Computed values

orthorhombic antiperovskite Sr3SiO by SCAN0 => computed smallest direct gap 1.532 eV [measured: band gap = 0.84 eV (powder, diffuse reflectance)]
AlYSc2N4 [Cmm2, no. 35] by PET-OMat-S (machine-learned potential) => frequency of the highest optical mode at Γ in the computed cell 645.2 cm^-1, energy relative to the P4mm ordering -32.76 meV atom⁻¹
gamma-MoC [P-6m2], +1% uniaxial strain along [1-100] by MACE-MPA-0 (machine-learned potential) => average volume per atom 10.3 Å^3/atom
Cs2SI2Br4 [I4/mmm] by HSE => computed VBM–CBM gap 1.99 eV